Calculated properties

At the r2SCAN+U level, LuNi2O5 [Pbam, No. 55] shows a shear modulus of 101 GPa and a tensile modulus of 256 GPa. At the r2SCAN level, LiLaCo2O5 [P21/m] shows a shear modulus of 64 GPa and a tensile modulus of 169 GPa. According to r2SCAN+rVV10, CsHf3Sn2Bi3 [P6/mmm, No. 191] has a shear modulus of 20 GPa and a tensile modulus of 51 GPa. According to r2SCAN+rVV10, NaAlSe2 [I4/mcm, No. 140] has a shear modulus of 16 GPa and a tensile modulus of 41 GPa. According to PBEsol, Ti5ZnSb3 [P63/mcm, No. 193] has a shear modulus of 82 GPa and a tensile modulus of 203 GPa. According to r2SCAN, CsPbSi2O4Cl [P-3m1] has a shear modulus of 10 GPa and a tensile modulus of 27 GPa. According to r2SCAN, ordered AuIn0.5Al1.5 [R-3m, No. 166] has a shear modulus of 39 GPa and a tensile modulus of 104 GPa. At the r2SCAN+rVV10 level, RuIrSbTeS2 [P21, No. 4] shows a shear modulus of 99 GPa and a tensile modulus of 245 GPa. According to r2SCAN+rVV10, OsSbAs [Pmn21] has a shear modulus of 114 GPa and a tensile modulus of 278 GPa. At the r2SCAN level, BaNb3O6 [P6322] shows a shear modulus of 66 GPa and a tensile modulus of 169 GPa. According to PBEsol, Cu6Sn5 [C2/m, No. 12] has a shear modulus of 40 GPa and a tensile modulus of 104 GPa. When Cu6Sn5 (C2/c) is measured, the shear modulus is 35.9 GPa (ultrasonic pulse-echo). When Cu6Sn5 (phase not stated) is measured, the Young's modulus is 118 GPa (296 K). At the r2SCAN+D4 level, vanadium(V) oxide [P63/m, No. 176] shows a shear modulus of 24 GPa and a tensile modulus of 59 GPa. According to r2SCAN, NbBC [Cmcm, No. 63] has a shear modulus of 204 GPa and a tensile modulus of 496 GPa. According to r2SCAN, BaHfTi3N5 [Cmcm, No. 63] has a shear modulus of 69 GPa and a tensile modulus of 180 GPa. At the r2SCAN level, Ni5Zn4Si2 [Immm, No. 71] shows a shear modulus of 55 GPa and a tensile modulus of 147 GPa. At the r2SCAN+U level, YFe15InSi15O48 [P1, No. 1] shows a shear modulus of 42 GPa and a tensile modulus of 107 GPa. At the r2SCAN+U level, RhMoO4 [Cmmm, No. 65] shows a shear modulus of 107 GPa and a tensile modulus of 282 GPa. At the r2SCAN level, AgMg2InO4 [P-3m1, No. 164] shows a shear modulus of 44 GPa and a tensile modulus of 118 GPa. At the r2SCAN level, BaAg3ZnTa3O12 [R-3, No. 148] shows a shear modulus of 76 GPa and a tensile modulus of 200 GPa. At the r2SCAN level, ThCo4Pb [I-4m2, No. 119] shows a shear modulus of 37 GPa and a tensile modulus of 99 GPa. According to PBEsol, Ce6SiO12 [R-3, No. 148] has a shear modulus of 59 GPa and a tensile modulus of 157 GPa. According to r2SCAN, dichromium carbide [Pnnm, No. 58] has a shear modulus of 107 GPa and a tensile modulus of 251 GPa. According to r2SCAN+U+rVV10, Cr4Si2O9F2 [P321, No. 150] has a shear modulus of 50 GPa and a tensile modulus of 120 GPa. According to r2SCAN, Ca12Ga11Si12AsN36 [P1, No. 1] has a shear modulus of 84 GPa and a tensile modulus of 216 GPa.